{"formula": "TaNO", "sg": "C2/m", "expt.": "band gap = 2.03 eV (powder, optical)", "xc": "PBE0@PBE", "theoretical band-gap energy [eV]": 4.17}
{"formula": "Sc3GaN4", "sg": "P4/mmm", "xc": "PBE0+D3(BJ)-ATM", "theoretical band-gap energy [eV]": 1.94}
{"formula": "Sn2SbIn", "sg": "Fm-3m", "xc": "rSCAN", "theoretical band-gap energy [eV]": 0.00}
{"formula": "CoTaS₄", "sg": "P6̄m2", "case": "under 0.5 GPa pressure", "xc": "rev-vdW-DF2", "theoretical band-gap energy [eV]": 0.00}
{"formula": "γ-Si3N4", "sg": "Fd-3m", "expt.": "band gap = 4.8 eV (cubic spinel, powder, soft X-ray absorption and emission spectroscopy)", "xc": "HSE06@PBE", "theoretical band-gap energy [eV]": 4.67}
{"formula": "Na₄AgInH₈", "sg": "Cmmm", "xc": "PBE", "remark": "doubtful: the gap is so narrow that the bands may be crossed or inverted", "theoretical band-gap energy [eV]": 0.03}
{"formula": "t-zirconium(IV) oxide", "case": "[001] axis strained uniaxially by -1.5%", "expt.": "unstrained ZrO2 (tetragonal, P42/nmc): band gap = 5.8 eV", "xc": "HSE06@PBE", "theoretical band-gap energy [eV]": 5.93}
{"formula": "AlBP₂", "sg": "P6̄m2", "case": "under 1.5 GPa pressure", "xc": "PBE+D3(BJ)", "theoretical band-gap energy [eV]": 0.00}
{"formula": "ordered In₀.₅Ga₀.₂₅Al₀.₂₅As", "sg": "Pmm2", "xc": "r2SCAN0", "theoretical band-gap energy [eV]": 1.75}
{"formula": "MgTaNbO₆", "sg": "P4̄2₁m", "case": "(001) biaxial strain, ε = -2.4%", "xc": "PBE0@PBE", "theoretical band-gap energy [eV]": 5.20}
{"formula": "MoSSe", "case": "sheet, -0.8% uniaxial strain in its plane, at right angles to a shortest lattice vector", "xc": "HSE06@PBE", "theoretical band-gap energy [eV]": 2.21}
{"formula": "Bi3AlO6", "sg": "R3", "xc": "PBE", "theoretical band-gap energy [eV]": 2.33}
{"formula": "SnPb2SiGe4", "sg": "Amm2", "xc": "PBE", "theoretical band-gap energy [eV]": 0.00}
{"formula": "alpha-trigermanium tetranitride", "xc": "PBE0", "theoretical band-gap energy [eV]": 4.66}
{"formula": "BaSrHf2O6", "sg": "P4/mmm", "case": "-1% biaxial strain in the (001) plane", "xc": "HSE06@PBE", "theoretical band-gap energy [eV]": 5.36}
{"formula": "ScCu₂InO₄", "sg": "P3̄m1", "case": "(0001) biaxial strain, ε = -3%", "xc": "PBE", "theoretical band-gap energy [eV]": 0.64}